Simulation summary

1. tetragonal FeCu₃ [#123]: r2SCAN+rVV10 (remark: doubtful: it includes the strain energy of another functional's geometry) enthalpy of formation 0.18 eV/atom
2. orthorhombic CuInF₄ [#65]: PBE unit cell dimension a 6.918 Å, lattice parameter b 7.541 Å, unit-cell parameter c 3.374 Å, density 4.799 g/cc, avg. NN distance rNN 2.144 Å, minimum distance from Cu to its nearest neighbors 2.154 Å
3. zincblende silicon carbide, +1% uniaxial deformation along [001]: MACE-MPA-0 (machine-learned potential) (remark: without LO-TO splitting) ω_max(Γ) 742 cm-1; vs experiment: unstrained SiC (3C (zinc blende), F-43m): highest zone-centre phonon 797.5 cm⁻¹ (292 K, FTIR reflectance)
4. PtNi3Al4 [P4/mmm], +1% biaxial strain in the (100) plane: PET-OMat-S (machine-learned potential) atomic volume 12.8 Å³/atom
5. orthorhombic ordered CsGeBr₁.₅I₁.₅ [#47]: HSE06 theoretical direct band gap 1.097 eV
6. TaNbO5 [Pm], +2% biaxial strain in the (010) plane: LDA (remark: doubtful) hole conductivity effective mass (directional harmonic mean) 2.131 m_e
7. tin(IV) sulfide, two-dimensional crystal: r2SCAN theoretical direct band gap 2.219 eV
8. HfSe2, sheet, on the lattice of HfS2: PBE E_vac − E_CBM 5.02 eV
9. boron nitride, two-dimensional crystal, isotropic in-plane strain of +2%: PBE avg. NN distance rNN 1.479 Å, thickness between the outermost atoms 0.000 Å, minimum distance from N to its nearest neighbors 1.479 Å, maximum distance from N to its first-shell neighbors 1.479 Å
10. tetragonal PbTiO3 [P4mm]: TPSS enthalpy of formation -2.38 eV/atom; vs experiment: formation enthalpy -286.5 kcal/mol (distorted CaTiO3 type, 298 K)
11. tetragonal zirconium orthosilicate [#113], 2.5 GPa: LDA average electron effective mass 2.31 m_e
12. Co3Cu3Ni2 [Pmm2], on the lattice of Co3Pd3Ni2: PBEsol avg. NN distance rNN 2.544 Å, average nearest-neighbor distance at the 12-coordinate Cu site 2.582 Å
13. trigonal Sn₅Si₇ [#156]: PBEsol enthalpy of formation 0.15 eV/atom
14. rhombohedral CoNi₂Cu₂ [#166]: EAM (force field) atomic volume 11.3 Å³/atom
15. orthorhombic ordered Hf₀.₅Ti₀.₅NbSi₄ [#38]: MACE-MPA-0 (machine-learned potential) polycrystalline shear modulus in the Voigt-Reuss-Hill approximation 94.46 GPa, Young's modulus E in the Hill approximation 238.2 GPa
16. Ta2O5 [Cmmm], +0.5% biaxial strain in the (001) plane: rev-vdW-DF2 (remark: doubtful) average electron effective mass 0.40 m_e
17. hexagonal TaTiN₂ [#187]: BLYP (remark: doubtful: it includes the strain energy of another functional's geometry) energy relative to the Imm2 ordering with 62% unlike pairs -13.96 meV per atom
18. tetragonal ordered Si₀.₅Sn₀.₂₅Ge₀.₂₅ [#115]: LDA C33 117.8 GPa, C44 57.09 GPa, Voigt-Reuss-Hill Poisson ratio ν_VRH 0.232, Vickers hardness (empirical model) 7.007 GPa, longitudinal acoustic velocity (polycrystalline average) 5.547 km/s, polycrystalline transverse sound velocity 3.277 km/s
19. monoclinic ordered Sn₀.₁₂₅Si₀.₈₇₅ [#8], +4.5% uniaxial deformation along [100]: GFN1-xTB (tight binding) atomic volume 23.4 Å³/atom
20. MnPdNi2 [I4/mmm]: SevenNet-0 (machine-learned potential) C44 50.94 GPa, Voigt-Reuss-Hill Poisson ratio ν_VRH 0.387
21. tetragonal ordered Ga₀.₈Al₀.₂P₀.₄As₀.₆ [#119]: PBEsol theoretical bandgap 1.18 eV
22. B2 MgAg [Pm-3m], at 4 GPa: PBEsol atomic volume 16.8 Å³/atom; vs experiment: MgAg (Pm-3m) at ambient pressure: volume 18.16 Å³/atom (diffraction)
23. tetragonal VFe₃N [#123]: MACE-MPA-0 (machine-learned potential) polycrystalline shear modulus in the Voigt-Reuss-Hill approximation 86.86 GPa, Young's modulus E in the Hill approximation 227.1 GPa, C11 277.3 GPa, C12 130.3 GPa, C13 131.3 GPa, C33 470.3 GPa
24. trigonal ordered MgS₀.₅Se₀.₃₇₅Te₀.₁₂₅ [#156], ε_biax = +0.75% in the (0001) plane: PET-OMat-S+D3(BJ) (machine-learned potential) E_strain 0.789 meV per atom, mean biaxial stress (tension positive) 0.650 GPa
25. tetragonal Pb₂ZrSnO₆ [#99], ε_biax = +0.5% in the (110) plane: PBEsol strain component in the direction normal to (110) -0.392 %
26. monoclinic PdNiGe₂ [#11], ε_biax = +3% in the (001) plane: PBEsol atomic volume 14.8 Å³/atom
27. orthorhombic Cr₃B₄ [#71]: optB86b-vdW density of states N(E) averaged over approximately EF ± 0.2 eV 0.670 states/eV per atom
28. orthorhombic titanium orthosilicate [#65], constrained to the SiGeO₄ lattice: HSE06 theoretical direct band gap 2.705 eV
29. RbOs₂O₆ β-pyrochlore: PBE density of states N(E) averaged over approximately EF ± 0.4 eV 0.608 states/eV per atom
30. monoclinic Si₂CO₆ [#5], ε_biax = -0.5% in the (001) plane: LDA unit cell dimension a 7.435 Å, lattice parameter b 4.778 Å, unit-cell parameter c 5.058 Å, density 3.035 g/cc, avg. NN distance rNN 1.478 Å, minimum distance from O to its nearest neighbors 1.376 Å
31. GeSi5N8 [R-3m]: r2SCAN atomic volume 8.5 Å³/atom
32. SnMo2ReS8 [P-6m2]: PBEsol density of states N(E) averaged over approximately EF ± 0.4 eV 0.281 states/eV per atom, spin polarisation near the Fermi level 7.44 %, largest local magnetic moment (spin contribution) 0.275 μB